Computed values

At the PET-OMat-S (machine-learned potential) level, hexagonal RhMn3Nb2 [P63/mmc, No. 194] shows a V/N of 13.7 Å³ per atom. At the revTPSS level, tetragonal SnGeSe4 [P-42c, No. 112] shows a V/N of 29.4 Å³ per atom. According to MACE-MPA-0 (machine-learned potential), wolframite-type MnMoO4 [P2/c] (-1.5% biaxial strain in the (001) plane) has a V/N of 11.9 Å³ per atom. As measured, unstrained MnMoO4 (C2/m) has a volume of 14.23 Å³/atom (diffraction). At the PBEsol+D3(BJ) level, monoclinic Cd2Cu2Ba2Te5 [C2/m, No. 12] (remark: doubtful: it relaxed to a cell whose proportions differ from the given one's by over 8%) shows a V/N of 27.8 Å³ per atom. At the PET-OMAD-S (machine-learned potential) level, orthorhombic AgPd4Mo [Pmmm, No. 47] shows a V/N of 14.9 Å³ per atom. At the MACE-MPA-0 (machine-learned potential) level, hexagonal Zr2SiC [P63/mmc, No. 194] (ε_biax = -0.5% in the (0001) plane) shows a V/N of 16.1 Å³ per atom. According to r2SCAN+D4, triclinic C5H4As2O3Se2 [P-1, No. 2] (under 2 GPa pressure) has a V/N of 13.5 Å³ per atom. According to r2SCAN+D3(BJ)-ATM, anti-ReO3 Cu3N (ε_biax = -0.8% in the (110) plane) has a V/N of 13.3 Å³ per atom. In experiments on unstrained Cu3N (Pm-3m), the volume is 13.87 Å³/atom (diffraction). According to r²SCAN, Ni2CuIn5 [Imm2] (at 12 GPa) has a V/N of 17.2 Å³ per atom. According to PBEsol, Ca3Ni8In [R3m] (at 5 GPa) has a V/N of 13.8 Å³ per atom. At the r²SCAN level, cubic VBaS3 [Pm-3m, No. 221] shows a V/N of 21.4 Å³ per atom. Experiment gives VBaS3 (P63/mmc) a volume of 22.06 Å³/atom (diffraction). At the OFR2 level, hexagonal Ir2Nb [P6/mmm, No. 191] shows a V/N of 15.4 Å³ per atom.